First-principles data

GGA-PBEsol gives chalcopyrite MgSiAs<sub>2</sub> a theoretical energy gap of 1.1 eV. When it is measured, the band gap is 1.83 eV.
HSE gives double perovskite WCa<sub>3</sub>O<sub>6</sub> (+2.4% uniaxial strain along [100]) a theoretical energy gap of 4.6 eV. In experiments on unstrained WCa3O6 (P21/c), the band gap is 3.6 eV (powder, diffuse reflectance).
GGA-PBEsol gives VZr<sub>3</sub>Sb<sub>2</sub>As<sub>2</sub> [#187] a theoretical energy gap of 0.0 eV.
r2SCAN+rVV10 gives GaRu<sub>8</sub> [#139] (on the lattice of Cu8Ga) a theoretical energy gap of 0.0 eV.
HISS gives Pd<sub>3</sub>Pt<sub>2</sub>Si<sub>4</sub> [#156] (at 5 GPa) a theoretical energy gap of 0.0 eV.
HSE12 predicts that BiIn [#129] (+2.4% biaxial strain in the (110) plane, other dimensions held) has a theoretical energy gap of 0.0 eV.
evGW0@PBEsol predicts that In7GaSe4S4 [P3m1] (at 2 GPa) has a theoretical energy gap of 1.3 eV.
HSE predicts that Ga<sub>2</sub>ZnSeTe<sub>3</sub> [#5] has a theoretical energy gap of 1.9 eV.